At the HSE06 level, Mg2TlNaCl6 (P-31m, trigonal) shows a computed energy gap of 5.72 eV.
According to PBE0, PtCs2F6 (P-3m1, trigonal) has a computed energy gap of 5.87 eV.
At the HSE06 level, Ca2BaTe3 (I4/mmm, tetragonal) shows a computed energy gap of 2.20 eV.
According to DD-RSH-CAM with spin-orbit coupling, MgRb2Cl4 (I4/mmm, tetragonal) has a computed energy gap of 8.60 eV.
At the HSE06 level, NbYN2Cl2 (I4mm, tetragonal) shows a computed energy gap of 1.72 eV.
At the r2SCAN level, MgLa2Ge2 (P4/mbm, tetragonal) shows a computed energy gap of 0.00 eV.
According to BEEF-vdW, Pd2Re3 (P-3m1, trigonal) has a computed energy gap of 0.00 eV.
According to PBEsol, LuNaO2 (P-3m1, trigonal) has a computed energy gap of 3.39 eV.
At the HSE06 level, BiYO4 (C2/c, monoclinic) shows a computed energy gap of 2.20 eV.
According to r²SCAN+rVV10, 2H delafossite AlAuO2 has a computed energy gap of 0.99 eV.
According to r2SCAN, Ni3B (I-4) has a computed energy gap of 0.00 eV. When Ni3B (Pnma) is measured, the band gap is 0 eV (a metal, no gap).
According to r2SCAN, C16 NiZr2 (I4/mcm, tetragonal) has a computed energy gap of 0.00 eV. Experimentally, it has a band gap of 0 eV (a metal, no gap).
According to HSE06+D3, Pb2HfO6 (P21/c) has a computed energy gap of 1.43 eV.
According to an optimally tuned hybrid with spin-orbit coupling, Bi2SrO6 (P-31m, trigonal) has a computed energy gap of 3.33 eV. When Bi2SrO6 (P-31m) is measured, the optical gap is 1.93 eV (diffuse reflectance).
At the r²SCAN+rVV10 level, TiOBr2 (Imm2, orthorhombic) shows a computed energy gap of 1.68 eV.
At the HSE06 level, CoAl3O6 (R-3) shows a computed energy gap of 4.85 eV.
According to r2SCAN, AlLaSi (I4_1md, tetragonal) has a computed energy gap of 0.00 eV.
According to GW (G0W0 from r²SCAN), PdLi2O2 (Immm, orthorhombic) has a computed energy gap of 3.34 eV.
At the HSE06 level, BaLuScTe4 (Pnma) shows a computed energy gap of 1.19 eV.
According to r2SCAN, Al4HoPr (Immm, orthorhombic) (remark: 4f levels left out) has a computed energy gap of 0.00 eV.
According to HSE06, CdRb2SiO4 (C222_1, orthorhombic) has a computed energy gap of 4.28 eV.
According to HSE06, ZnRa2P2 (Ibam, orthorhombic) has a computed energy gap of 1.27 eV.
At the r²SCAN+rVV10 level, chalcopyrite InLiTe2 (I-42d, tetragonal) shows a computed energy gap of 1.93 eV. In experiments on InLiTe2 (I-42d), the band gap is 1.5 eV (tetragonal, direct).
According to r²SCAN+rVV10, TlAsS3 (Immm, orthorhombic) has a computed energy gap of 1.23 eV.
According to HSE06, Ga2SrO4 (P6_322, hexagonal) has a computed energy gap of 4.38 eV. In experiments on Ga2SrO4 (phase not stated), the optical gap is 4.7 eV (optical absorption).
At the HSE06 level, Cd3O2Cl2 (P2_1/c, monoclinic) shows a computed energy gap of 2.68 eV.
According to r2SCAN, ThSi2PoO8 (I-4m2, tetragonal) has a computed energy gap of 4.67 eV.
At the DD-r²SCANH level, Be2P2O7 (Pmn2_1, orthorhombic) shows a computed energy gap of 11.16 eV.
At the r²SCAN+rVV10 level, InSr3P3 (Pnma, orthorhombic) shows a computed energy gap of 1.07 eV.
At the HSE06 level, In2BaTe4 (P4/nbm, tetragonal) shows a computed energy gap of 1.49 eV.
At the HSE06 level, Sm2Bi4O9 (P2) (remark: 4f levels left out) shows a computed energy gap of 1.80 eV.
At the r²SCAN+rVV10 level, CoTl2LiCl6 (Fm-3m, cubic) shows a computed energy gap of 1.33 eV.